Simulation summary

| formula | space group | case | functional | remark | result | lab value |
|---|---|---|---|---|---|---|
| Ga<sub>2</sub>Al<sub>5</sub>As<sub>7</sub> | C2, No. 5 | +3% (100) biaxial strain, out-of-plane dimension fixed | PBE0@PBE | - | computed bandgap 2.27 eV | - |
| CrMn2Sn | Fm-3m | on the lattice of WMn2Sn | revPBE | doubtful: the cells may be in different spin or electronic states, so their differences needn't come from the stated change | magnetic moment per atom 0.27 μB per atom | - |
| NaLiTaNbO6 | R3 | - | PBEsol | - | volume per atom 12.0 A^3/atom | - |
| ZrAs2 | Pnma | +4.5% biaxial strain in the (100) plane | PET-OMAD-S (machine-learned potential) | - | volume per atom 19.8 A^3/atom | unstrained ZrAs2 (Pnma): volume 18.87 Å³/atom (diffraction) |
| BaSi<sub>6</sub> | Cmcm, No. 63 | - | PET-OMat-S (machine-learned potential) | - | formation energy from the elements -0.08 eV per atom | - |
| ZnSn<sub>3</sub>O<sub>4</sub> | P4mm, No. 99 | - | HSE06@PBE | - | computed bandgap 1.52 eV | - |
| PbSiC<sub>2</sub> | P-4m2, No. 115 | - | GW (G0W0 from PBE) | - | computed E<sub>g</sub> (direct) 1.777 eV | - |
| strontium acetylide-I | - | under uniaxial strain of +2% in the [001] direction | PBE | - | lowest optical phonon frequency at Γ (imaginary shown as negative) 191.1 cm-1 | - |